Simulation summary

1. ScHf2Nb [Pmm2], -2% biaxial strain in the (001) plane: DFT (PBEsol) mean density of states in a window of roughly ±0.2 eV centred on EF 1.005 states/eV per atom, mean Fermi velocity ⟨vF⟩ 2.771 10⁵ m/s, total energy per atom referenced to zero strain 9.865 meV atom⁻¹, average in-plane stress (tensile positive) -3.794 GPa
2. ZrTaTi2Ge2Si6 [C2, no. 5]: PET-OMat-S (machine-learned potential) formation energy per atom -0.5 eV per atom
3. antiperovskite Ti3InN: SevenNet-l3i5 (machine-learned potential) formation energy per atom -0.9 eV per atom
4. Ba5V3Ni2O15 [P-3m1, no. 164]: PBE+U calculated E_CBM − E_VBM over the mesh k-points only (may exceed the true Eg, taken as 0 if below 0.1 eV) 0.00 eV
5. zinc germanium nitride [R3m, no. 160], +1.6% equibiaxial strain in (0001), other strain components zero: PET-OMAD-S (machine-learned potential) total energy per atom referenced to zero strain 6.897 meV atom⁻¹, average in-plane stress (tensile positive) 5.832 GPa
6. ordered Hf0.5Zr0.5O2 [Pc, no. 7], -0.5% [001] uniaxial strain: DFT (PBE) longest center-to-vertex distance in the Hf coordination polyhedron 2.258 angstrom, mean transverse normal strain 0.111 %
7. Sr2MgReO6 [Fm-3m, no. 225]: DFT (PBE) volume 13 Å³/atom; vs measured: Sr2MgReO6 (I4/mmm): volume 12.30 Å³/atom (diffraction)
8. Fe3AlH [Pm-3m], spins ferromagnetic: revPBE magnetic moment 1.2 μ_B/atom